Simulation summary

Q: What does DFT-PBE give for In₃B₅As₈ [Pm]?
A: The volume per atom is 20 Å^3/atom.

Q: What does DFT-PBE give for RuCo4Si10 [R-3m] (-3% uniaxial strain along [0001])?
A: The volume per atom is 13 Å^3/atom.

Task: estimate the PBE+D3(BJ) result for Ba₂P (barium phosphide) [R3̄m].
Answer: volume per atom 48 Å^3/atom

Task: estimate the CHGNet 0.3.0 (machine-learned potential) result for CoNi₃Si₄ (cobalt nickel silicide) [Pm] (under uniaxial strain of +2% in the [010] direction) (remark: doubtful: it relaxed to a cell whose proportions differ from the given one's by over 8%).
Answer: volume per atom 12 Å^3/atom

Task: estimate the r2SCAN+D3(BJ) result for Mg₂AsI [R3m].
Answer: volume per atom 31 Å^3/atom

Q: What does PET-OMAD-S (machine-learned potential) give for dicesium selenide (Cs₂Se) [Pnma]?
A: The volume per atom is 42 Å^3/atom.

Task: estimate the PET-OMat-S (machine-learned potential) result for scandium orthoniobate (ScNbO₄) [Cmmm] (under uniaxial strain of +3% in the [010] direction).
Answer: volume per atom 13 Å^3/atom

Q: What does DFT (LDA) give for 2H-tungsten(IV) sulfide [P6₃/mmc]?
A: The volume per atom is 17 Å^3/atom.
As measured, it has a volume of 17.68 Å³/atom (diffraction).